Simulation summary

crystal  symmetry  system  method  remark  result  observed
HfTaNbC3  Imm2  (010) surface, 9.0 Å film  r²SCAN  -  work function 3.4 eV  -
AgHf2N3  R-3m  -  GGA-PBEsol  -  lowest optical phonon at the zone centre (negative if imaginary) 60.93 cm⁻¹; mean electronic relative permittivity 9.703; long-wavelength refractive index (mean over directions) 3.115  -
rutile-type O2Rh  -  point defect F_{O}, 1 in 16  SevenNet-0 (machine-learned potential)  -  substitution energy -1.0 eV  -
BiLi2NbO6  R3, No. 146  point defect Nb_{Bi}⁰, 40-atom cell, from the pure elements  SevenNet-0 (machine-learned potential)  -  defect formation energy -6.4 eV  -
Al3Cd2CrS8  R-3m, No. 166  point defect V_{S}⁰ (next to 3 Al and 1 Cd), 28-atom cell, from the pure elements  GGA-PBE  -  defect formation energy 2.8 eV  -
MoTaW  Fmm2, No. 42  (0 1 0) surface, 4.6 Å film  GGA-PBE  -  density of states within about 0.2 eV of the Fermi level 1.193 states/eV per atom  -
GeHfO8SiZr  I-4m2, No. 119  -  GGA-PBE  -  energy of formation -2.9 eV/atom  -
IrRuSi2  -  film, in (110) orientation,, about 15 Å thick, with Co for the outermost Ru  GGA-PBEsol  -  density of states within about 0.2 eV of the Fermi level 0.498 states/eV per atom  -
Si2Zr  Cmcm, No. 63  (0 0 1) surface, 3.7 Å film  GGA-PBE  -  work function 4.2 eV  Si2Zr (Cmcm): work function = 3.8 eV (298 K)
GePd4Pt2Si2  Amm2, No. 38  (1 1 0) surface, 6.9 Å film  r²SCAN  doubtful: it includes the strain energy of another functional's geometry  surface energy 1.5 J/m2  -
Br2Pb  R-3m, No. 166  2D sheet, 3 layers  LDA (VWN)  -  computed band gap 2.4 eV  bulk Br2Pb (Pnma): band gap = 4.1 eV (8 K, two-photon excitation spectroscopy)
AsKO3Zn4  P-6m2, No. 187  -  WC  -  energy of formation -1.0 eV/atom  -
AgLi2P  P63/mmc, No. 194  (0001) surface, 15.3 Å film  GGA-PBE  -  surface energy 0.4 J/m2  -
4H-CSi  -  point defect P_{C} (site 2 of 2), under -1% of biaxial strain in the (0001) plane, 1 in 16  GGA-PBE  -  lattice constant a 3.063 Å; lattice constant c 10.33 Å; mean distance from the doped site to its 4 nearest neighbours 2.156 Å; change in volume per atom 1.750 %  -
zinc-blende CdSe  F-43m  neutral Se vacancy, 32-atom cell  GGA-PBEsol  -  mean outward shift of the defect site's first shell of neighbours -0.488 Å; largest shift of a host atom 0.488 Å  -
K2PtS2  Immm, No. 71  -  DFT-LDA  -  computed band gap 1.1 eV  -
HfO4Si  I41/amd, No. 141  (1 1 0) surface, 9.4 Å film  HSE06@PBE  -  ionization energy 9.2 eV  -
C3NTi2Zr2  R3m, No. 160  -  PET-OMat-S (machine-learned potential)  -  bulk modulus 228 GPa  -
ordered Hg0.8Zn0.2S  R3m, No. 160  -  Stillinger-Weber (force field)  without LO-TO splitting  top optical phonon 442 cm-1  -
O4TiW  Cmmm, No. 65  (0 1 0) surface, 3.5 Å film  GGA-PBE  -  mean distance to the nearest neighbour 1.939 Å; distance between the film's outermost nuclei 2.569 Å; shortest distance between two atoms 1.927 Å  -
TiTa2Nb3N6  P3m1  Cl substituting for N (site 5 of 6), 4.17% Cl  vdW-DF-cx  -  density of states within about 0.4 eV of the Fermi level 0.237 states/eV per atom  -
Bi3Fe4SbV4  P-43m, No. 215  -  GGA-PBEsol  doubtful: the gap is so narrow that the bands may be inverted  hole mass (harmonic mean over directions) 1.026 m_e  -
Zr2AgCuSi4  P-4m2  Pt substituting for Ag, 1 in 4  GGA-PBEsol  -  density of states within about 0.4 eV of the Fermi level 0.392 states/eV per atom  -
Sb2SeTe2  R3m  sheet, 3 layers  PBE+D3(BJ)  -  cleavage energy 0.5 J/m2  -